Calculated properties

- CsCeHgBr6 (cesium cerium mercury bromide) [P312]: r²SCAN+rVV10 atomic volume 41.0 Å³/atom
- kuznetsovite (Hg3(AsO4)Cl): r2SCAN atomic volume 16.8 Å³/atom [observed: volume 16.34 Å³/atom (diffraction)]
- CaZnVF6 (calcium zinc vanadium fluoride) [P-31c]: r²SCAN+U atomic volume 13.2 Å³/atom
- CsBaMg2F7 (cesium barium magnesium fluoride) [P4/mmm]: r2SCAN atomic volume 15.9 Å³/atom
- VTe4 (vanadium telluride) [P4/nbm]: r²SCAN+rVV10 atomic volume 28.4 Å³/atom
- intermetallic ZrAg2Zn [P4mm]: r2SCAN atomic volume 17.8 Å³/atom
- GdAgOSe [P4bm]: r2SCAN atomic volume 18.7 Å³/atom
- intermetallic Au2Al [Pnma]: r2SCAN atomic volume 16.6 Å³/atom